Computed values

[rMS-RPBEl] orthorhombic Sc₃Te [Cmcm, orthorhombic], on the lattice of Sc3Se: theoretical bandgap = 0.00 eV
[DFT (PBEsol)] tetragonal Sc₃Zn [I4/mmm, tetragonal]: density of states within about 0.2 eV of the Fermi energy = 1.629 states/eV per atom, avg. Fermi velocity v_F = 1.777 10⁵ m/s, direction-averaged Drude plasma frequency = 3.236 eV, intraband plasma energy for polarisation parallel to the basal plane = 3.042 eV, Drude plasma frequency for light polarized along c = 3.594 eV, bulk resistivity × MFP, directional mean = 10.88 10⁻¹⁶ Ω m²
[evGW0@r²SCAN] tetragonal CuGa₃As₂Te₂ [P4̄m2, tetragonal]: theoretical lowest direct bandgap = 0.740 eV
[HSEsol] tetragonal VCo₃Ga₂ [P4/mmm, tetragonal]: theoretical bandgap = 0.00 eV
[DFT (PBEsol)] Zn4SSe2Te [I-42m], -3% uniaxial strain along [001], other dimensions held: elastic strain energy = 5.727 meV per atom, uniaxial stress σ (positive in tension) = -2.717 GPa
[r2SCAN meta-GGA] trigonal Sc₂Zr₃N₄ [P3̄m1, trigonal]: E_f = -1.87 eV atom⁻¹
[DFT (PBEsol)] Sr2Se3S3 [P1]: volume per atom = 25.4 Å^3/atom
[HSE06 hybrid DFT] wurtzite-derived Mg₂PN₃, +0.5% uniaxial strain along [001]: theoretical bandgap = 5.08 eV [lab value: unstrained Mg2PN3 (Cmc21): band gap = 5.0 eV (powder, diffuse reflectance)]
[DFT-LDA] GeMoTe3 [R-3] (remark: doubtful: it includes the strain energy of another functional's geometry): E_f = 0.18 eV atom⁻¹
[rVV10] monoclinic SnGe₃S₂Se₆ [Pm, monoclinic]: density of states within about 0.4 eV of the Fermi energy = 0.412 states/eV per atom
[MACE-MPA-0 (machine-learned potential)] triclinic CaB₂SiS₆ [P1, triclinic] (remark: without LO-TO splitting): ω_max(Γ) = 654 1/cm
[HSE06 hybrid DFT] cubic ZrAuCuAl [F4̄3m, cubic], on the lattice of ZrNiCuAl (remark: without LO-TO splitting): ω_max(Γ) = 300 1/cm